DFT results

compound  symmetry  system  experimental value  method  remark  result
HfNbN2  P4/mmm  -  -  MACE-MPA-0 (machine-learned potential)  -  heat of formation -1.4 eV/atom
trigonal ReVS2Se2  P3m1  -  -  DFT-LDA  -  D(E) averaged from about 0.2 eV below to about 0.2 eV above E$_{F}$ 0.810 states/eV per atom
orthorhombic InS  -  initial space group P21/c  formation enthalpy -33 kcal/mol, or -0.716 eV/atom (298 K)  DFT (PBEsol)  -  heat of formation -0.6 eV/atom
Al$_{5}$As$_{4}$Sb  Cm, No. 8  -  -  PBE+D3  -  heat of formation -0.4 eV/atom
HfZrO4  P-4m2  +0.8% biaxial strain in the (001) plane  -  HSE06@PBE  -  calculated VBM–CBM gap 6.1 eV
HfV$_{3}$N$_{4}$  Cmmm, No. 65  -  -  MACE-MPA-0 (machine-learned potential)  -  heat of formation -1.2 eV/atom
LaAu  Cmcm  -  -  vdW-DF2  doubtful: the pseudopotential, basis or grid may have caused an error  lowest ω$_{opt}$(Γ) (< 0 if imaginary) 51.59 cm⁻¹
Na6S5O  P31m  -1.5% biaxial strain in the (0001) plane  -  DFT (PBEsol)  -  total energy per atom referenced to zero strain 2.145 meV/atom; direction-averaged in-plane stress σ$_{ip}$ (positive for tension) -1.048 GPa
Ag$_{6}$BiSbSe$_{6}$  R3, No. 146  -  -  SevenNet-0 (machine-learned potential)  -  mean atomic volume 26 Å³ per atom
Sn$_{2}$CO$_{2}$  -  two-dimensional structure, in-plane ε$_{xx}$ = ε$_{yy}$ = +3%  -  HSE06@PBE  -  VBM depth below vacuum 7.9 eV
cristobalite-type BAsO$_{4}$  I$\bar{4}$, No. 82  +2% biaxial strain parallel to (110)  -  DFT (PBEsol)  -  calculated VBM–CBM gap 4.3 eV
Nb$_{2}$GeSn  P3m1, No. 156  -  -  DFT-LDA  -  calculated VBM–CBM gap 0.0 eV
Li$_{3}$Ag  Fm$\bar{3}$m, No. 225  -  -  DFT (PBE)  -  mean atomic volume 17 Å³ per atom
SiGeO4  Cmmm  -2.25% biaxial strain in the (001) plane  -  DFT (PBEsol)  -  total energy per atom referenced to zero strain 13.83 meV/atom; direction-averaged in-plane stress σ$_{ip}$ (positive for tension) -11.46 GPa
Pb3Ti2SnO9  Pm  -2% biaxial strain in the (001) plane  -  PBE+U  -  directionally averaged hole effective mass (harmonic mean) 0.536 m₀
ZrGe$_{3}$O$_{8}$  C222, No. 21  -  -  HSE06@PBE  -  calculated minimum direct energy gap 4.303 eV
LaLuAl$_{2}$O$_{6}$  P4/mmm, No. 123  -  -  rSCAN  -  m$_{e}$* 0.54 m₀
TaSiC$_{2}$  R3m, No. 160  -  -  r2SCAN meta-GGA  -  D(E) averaged from about 0.2 eV below to about 0.2 eV above E$_{F}$ 0.368 states/eV per atom; average Fermi velocity 3.724 10⁵ m/s
Al$_{5}$GaP$_{6}$  P31m, No. 157  +1.6% biaxial strain parallel to (0001)  -  DFT (PBE)  -  total energy per atom referenced to zero strain 6.018 meV/atom; direction-averaged in-plane stress σ$_{ip}$ (positive for tension) 2.821 GPa
HfPtS$_{4}$  P2/m, No. 10  -  -  GW (G0W0@PBE)  doubtful: the step to a band edge, which was taken from another method's bands, may not hold here  calculated minimum direct energy gap 1.515 eV
SrLaGaO4  I4mm  +2% uniaxial strain along [110], other dimensions held  -  PET-OMAD-S+D3(BJ) (machine-learned potential)  -  total energy per atom referenced to zero strain 3.478 meV/atom; uniaxial stress (tension positive) 3.912 GPa
AuAg3In2  P-6m2  -  -  DFT (PBEsol)  -  heat of formation -0.1 eV/atom
GeBiSbTe4  R-3m  at 4 GPa  GeBiSbTe4 (trigonal, R-3m) at ambient pressure: band gap 0.2 eV  r²SCANh  -  calculated VBM–CBM gap 0.4 eV
Sn$_{5}$Ge$_{5}$Si$_{2}$  Cm, No. 8  [100], [010] shear strain component = +5.4%  -  DFT (PBE)  -  average nearest-neighbor distance ⟨d$_{NN}$⟩ 2.546 Å; shortest Ge–X distance (X in the first shell) 2.454 Å; distance from germanium to the furthest atom in its first coordination sphere 2.740 Å
Bi2Sb2Se3Te3  R3m  -1% biaxial strain in the (0001) plane  -  PBE+D4  -  total energy per atom referenced to zero strain 1.507 meV/atom; direction-averaged in-plane stress σ$_{ip}$ (positive for tension) -0.817 GPa
W$_{4}$S$_{5}$Se$_{3}$  Pm, No. 6  Pm site ordering, fraction of unlike pairs = 46%  -  PBE+D3(BJ)  -  mass density 8.543 g/cm^3; average nearest-neighbor distance ⟨d$_{NN}$⟩ 2.438 Å; a-axis lattice constant 5.536 Å; unit cell dimension b 3.199 Å; lattice constant c 12.43 Å; lattice parameter β (conventional cell) 90.47 °
CoFe  Cm, No. 8  -  CoFe (Pm-3m): volume 11.66 Å³/atom (diffraction)  DFT (PBEsol)  -  mean atomic volume 11 Å³ per atom
2H-GaP  -  uniaxial strain ε = +0.5% along [11$\bar{2}$0]  unstrained GaP (F-43m): volume 20.24 Å³/atom (diffraction)  DFT (PBE)  -  mean atomic volume 21 Å³ per atom
LuSbO4  P21212  -  -  SCAN  -  heat of formation -2.6 eV/atom
HfS$_{2}$  Fd$\bar{3}$m, No. 227  -  -  DFT (PBEsol)  -  m$_{e}$* 0.25 m₀
Li$_{2}$AuGe  F$\bar{4}$3m, No. 216  pressurized to 4.5 GPa  -  r2SCAN meta-GGA  -  D(E) averaged from about 0.2 eV below to about 0.2 eV above E$_{F}$ 0.236 states/eV per atom; average Fermi velocity 10.39 10⁵ m/s
Mg$_{2}$HgZnS$_{4}$  Cm, No. 8  -  -  DFT-LDA  doubtful  m$_{e}$* 0.15 m₀